{"compound": "NaCl-type CrC", "system": "vanadium incorporated on the chromium sublattice, on 1 of 16 sublattice sites", "method": "DFT (PBE)", "a-axis lattice constant [Å]": 4.105, "doped-site bond distance d_avg, averaged over the 6 nearest neighbours [Å]": 2.068, "relative change in mean atomic volume [%]": 0.211}
{"compound": "ordered Cd0.5Zn0.5Al2O4", "space_group": "F-43m, No. 216", "system": "germanium incorporated on the aluminum sublattice (Ge_Al), Ge doping level: 25%", "method": "DFT (PBE)", "a-axis lattice constant [Å]": 8.487, "doped-site bond distance d_avg, averaged over the 6 nearest neighbours [Å]": 2.094, "relative change in mean atomic volume [%]": 5.404}
{"compound": "CuPt-ordered In0.5Ga0.5P", "system": "mercury incorporated on the indium sublattice (Hg_In), on 1 of 7 sublattice sites", "method": "DFT (PBEsol)", "a-axis lattice constant [Å]": 3.978, "unit cell dimension c [Å]": 19.79, "doped-site bond distance d_avg, averaged over the 4 nearest neighbours [Å]": 2.494, "relative change in mean atomic volume [%]": -0.470}
{"compound": "HfTaAlC (hafnium tantalum aluminum carbide)", "space_group": "P-3m1, No. 164", "method": "DFT (r2SCAN)", "a-axis lattice constant [Å]": 3.166, "unit cell dimension c [Å]": 14.12}
{"compound": "ordered In0.5Al0.5P", "space_group": "P-4m2, No. 115", "method": "DFT (r2SCAN)", "a-axis lattice constant [Å]": 4.016, "unit cell dimension c [Å]": 11.38, "density ρ [g/cc]": 3.685, "mean nearest-neighbor separation [Å]": 2.441, "minimum interatomic distance [Å]": 2.388}
{"compound": "Al7Te10 (aluminum telluride)", "space_group": "R32, No. 155", "method": "DFT (PBEsol)", "a-axis lattice constant [Å]": 14.41, "unit cell dimension c [Å]": 17.89, "experiment": "a = 14.395, c = 17.932 Å (crystal structure determination)"}
{"compound": "ordered Hf0.5Ti0.5Si", "space_group": "P21/m, No. 11", "system": "at a (100) biaxial strain of +3%, indices referred to the ordered structure's axes", "method": "DFT (PBE)", "a-axis lattice constant [Å]": 5.056, "cell parameter along the b axis [Å]": 3.830, "unit cell dimension c [Å]": 6.963}
{"compound": "RuPdSi4", "space_group": "R-3m", "method": "DFT (PBE)", "a-axis lattice constant [Å]": 4.041, "unit cell dimension c [Å]": 19.97}
{"compound": "wurtzite SnC", "method": "DFT (LDA)", "a-axis lattice constant [Å]": 3.529, "unit cell dimension c [Å]": 5.781, "density ρ [g/cc]": 6.961, "mean nearest-neighbor separation [Å]": 2.161, "minimum interatomic distance excluding H atoms [Å]": 2.161}
{"compound": "MoN", "space_group": "P63/mmc", "system": "O substituting for N, 1 in 16", "method": "DFT (PBEsol)", "a-axis lattice constant [Å]": 2.835, "unit cell dimension c [Å]": 11.34, "doped-site bond distance d_avg, averaged over the 6 nearest neighbours [Å]": 2.214, "relative change in mean atomic volume [%]": 0.347}
{"compound": "Sn2SiGe3", "space_group": "P3m1, No. 156", "system": "aluminum incorporated on the tin sublattice (Al_Sn) (next to 3 Ge and 1 Si), on 1 of 8 sublattice sites", "method": "DFT (r2SCAN)", "a-axis lattice constant [Å]": 4.164, "unit cell dimension c [Å]": 10.29, "doped-site bond distance d_avg, averaged over the 4 nearest neighbours [Å]": 2.463, "relative change in mean atomic volume [%]": -1.872}
{"compound": "intermetallic ZrGa2", "space_group": "Cmmm, No. 65", "system": "zinc incorporated on the gallium sublattice (Zn_Ga) (site 2 of 3), Zn doping level: 4.17%", "method": "DFT (PBE)", "a-axis lattice constant [Å]": 4.007, "cell parameter along the b axis [Å]": 12.99, "unit cell dimension c [Å]": 4.144, "doped-site bond distance d_avg, averaged over the 12 nearest neighbours [Å]": 2.914, "relative change in mean atomic volume [%]": -0.174}
{"compound": "BN", "space_group": "P-6m2", "method": "r2SCAN+rVV10", "a-axis lattice constant [Å]": 2.502, "unit cell dimension c [Å]": 6.449, "density ρ [g/cc]": 2.357, "mean nearest-neighbor separation [Å]": 1.445, "mean bond length at the B site for 3-fold coordination [Å]": 1.445, "experiment": "a = 2.504, c = 6.674 Å (α-BN, graphite type); BN (cubic, F-43m): density = 3.47 g/cm³ (298 K)"}
{"compound": "CdZnTe2", "space_group": "R3m", "system": "B substituting for Zn, 1 in 7", "method": "DFT (PBE)", "a-axis lattice constant [Å]": 4.495, "unit cell dimension c [Å]": 22.16, "doped-site bond distance d_avg, averaged over the 4 nearest neighbours [Å]": 2.391, "relative change in mean atomic volume [%]": -1.690}
{"compound": "Sr2CuO2I2", "space_group": "I4/mmm, No. 139", "method": "PBE+D3(BJ)", "a-axis lattice constant [Å]": 4.034, "unit cell dimension c [Å]": 19.56, "density ρ [g/cc]": 5.474, "mean nearest-neighbor separation [Å]": 2.563, "mean layer spacing [Å]": 9.778, "experiment": "a = 4.03 Å (K2NiF4 type)"}
{"compound": "SnSi4C5", "space_group": "I-4m2", "method": "DFT (PBE)", "a-axis lattice constant [Å]": 3.187, "unit cell dimension c [Å]": 22.70}